crystal  space group  system  lab value  method  remark  result
IrCoAl₂  No. 123  uniaxially strained by +2.4% along [001]  -  DFT-PBEsol  -  volume per atom 12.5 Å^3/atom
beta-manganese(IV) oxide  -  -  volume = 9.25 Å³/atom (diffraction)  DFT-PBEsol  not the ground state  volume per atom 9.2 Å^3/atom
LiInOTe  No. 25  -1.5% biaxial strain parallel to (001)  -  DFT-PBEsol  -  electronic DOS in a window of about ±0.2 eV centered on the Fermi energy 0.273 states/eV per atom; mean Fermi speed 4.750 10⁵ m/s; energy relative to the unstrained structure 1.310 meV atom⁻¹; mean in-plane normal stress in the tension-positive convention -0.538 GPa
fluorite thorium oxide  -  -2% biaxial strain parallel to (001)  unstrained ThO2 (Fm-3m): static permittivity = 18.9 (low-frequency dielectric measurement)  DFT (r2SCAN)  -  ε(0) 18.8
Ag₅CuSn₂  No. 25  -  -  PET-OMAD-S (machine-learned potential)  -  volume per atom 17.4 Å^3/atom
BiRuO₃  No. 161  +1.6% biaxial strain parallel to (0001)  -  DFT (r2SCAN)  -  electronic DOS in a window of about ±0.2 eV centered on the Fermi energy 0.650 states/eV per atom
Cs₄GaVCl₁₂  No. 166  -  -  SevenNet-0 (machine-learned potential)  -  Hill shear modulus 2.72 GPa; Young's modulus E in the Hill approximation 7.36 GPa; C11 13.53 GPa; C12 7.10 GPa; C13 6.04 GPa; C33 11.05 GPa
NaLaHf₂O₆  No. 121  -  -  HSE06@PBE  -  computed Eg (direct) 6.118 eV
Pb₂HfTiO₆  No. 225  -  -  PW91  -  mh* (harmonic average over directions) 0.460 m0
trirutile magnesium ditantalate  -  uniaxially strained by +0.8% along [001]  unstrained MgTa2O6 (P42/mnm): volume = 11.38 Å³/atom (diffraction)  DFT-PBEsol  -  volume per atom 11.4 Å^3/atom
Au₂CuIn₃Sn₆  No. 156  -  -  PET-OMat-S (machine-learned potential)  -  formation energy -0.03 eV per atom
hcp technetium  No. 194  uniaxially strained by -1.2% along [1-100]  unstrained Tc (P63/mmc): band gap = 0 eV (a metal, no gap)  vdW-DF-cx  -  computed bandgap 0.00 eV
Li2BiNbO6  Amm2  -  -  revPBE  -  computed Eg (direct) 0.524 eV
TaVN₂  No. 44  -  -  PW91  doubtful  electronic DOS in a window of about ±0.2 eV centered on the Fermi energy 0.092 states/eV per atom
Nb₃ReS₄Se₄  No. 156  +1% biaxial strain parallel to (0001)  -  r2SCAN+D3(BJ)  -  (0001) out-of-plane strain -0.265 %
InTaO₄ (indium orthotantalate)  No. 65  +2% biaxial strain parallel to (100)  -  DFT-PBE  -  lowest optical phonon frequency at Γ (imaginary shown as negative) -112.4 cm⁻¹; orientationally averaged electronic relative permittivity εr,∞ 5.067; long-wavelength index of refraction (isotropic average) 2.251
PtCdSb3  I4mm  -  -  DFT-PBE  doubtful: it includes the strain energy of another functional's geometry  formation energy 0.08 eV per atom
GeSi₇C₇Sn  No. 156  uniaxially strained by +0.5% along [0001]  -  MACE-MPA-0 (machine-learned potential)  -  volume per atom 12.2 Å^3/atom
Sr2CoMnO5  P4/mmm  +2.4% uniaxial strain along [001], other dimensions held  -  revPBE  -  electronic DOS in a window of about ±0.2 eV centered on the Fermi energy 0.660 states/eV per atom; spin polarization ratio near the Fermi energy -71.04 %; maximum local spin moment 3.248 Bohr magnetons; energy relative to the unstrained structure 4.892 meV atom⁻¹; uniaxial stress σ (positive in tension) 4.681 GPa
MgZn₃S₃Te  No. 156  uniaxially strained by -1.5% along [11-20]  -  DFT-PBEsol  -  lowest optical phonon frequency at Γ (imaginary shown as negative) 41.01 cm⁻¹
CuZnO2  P3m1  -  -  SevenNet-l3i5 (machine-learned potential)  -  compression modulus 110 GPa
TaVS₅  No. 107  under an applied pressure of 4 GPa  -  DFT-PBE  -  volume per atom 29.4 Å^3/atom
monoclinic tungstic oxide  No. 14  -  volume = 13.24 Å³/atom (diffraction)  DFT-PBEsol  -  volume per atom 13.7 Å^3/atom
MoVS₃Se  No. 156  -  -  DFT (r2SCAN)  doubtful: it includes the strain energy of another functional's geometry  formation energy -0.94 eV per atom
ScAlO₃ (scandium orthoaluminate)  No. 146  R3 ordered phase, 50% dissimilar pairs  ScAlO3 (perovskite, Pnma): shear modulus = 140 GPa (isotropic aggregate), longitudinal speed of sound = 10.08 km/s (isotropic aggregate)  rigid-ion Morse (force field)  -  Hill shear modulus 96.73 GPa; Young's modulus E in the Hill approximation 255.3 GPa; maximum phonon frequency at Γ (simulation cell) 856.5 cm⁻¹; ΔE relative to the R3c configuration 12.47 meV atom⁻¹; Poisson's ratio (Hill) 0.320; vL (polycrystal) 9.617 km s⁻¹
ordered In₀.₅Ga₀.₅N  No. 31  -2% biaxial strain parallel to (001)  -  DFT-PBE  -  maximum first-shell Ga–neighbour separation r_max 2.010 Å; (001) out-of-plane strain 1.252 %
CuAl₃  No. 166  -  -  rSCAN  doubtful  mean Fermi speed 9.558 10⁵ m/s
Ba₃Ti₂ZrO₉  No. 65  -  -  r2SCAN+rVV10  doubtful: it includes the strain energy of another functional's geometry  formation energy -3.59 eV per atom
Cu2ScAlO4  C2/m  +0.5% uniaxial strain along [010]  -  DFT (r2SCAN)  -  cell length a 11.45 Å; b-axis lattice constant 3.045 Å; lattice parameter c 5.295 Å; mass density 4.785 g/cm³; mean distance to the closest neighbouring atom 1.881 Å; shortest center-to-vertex distance in the Cu coordination polyhedron 1.844 Å
HfZr3Si4  Pmm2  -  -  DFT (r2SCAN)  doubtful: it includes the strain energy of another functional's geometry  formation energy -0.54 eV per atom
MnAu  No. 221  uniaxially strained by +1% along [001]  -  DFT (r2SCAN)  -  magnetization M 0.00 Bohr magnetons per atom
TiSn₃O₆  No. 123  -  -  RPBE  -  mh* (harmonic average over directions) 0.393 m0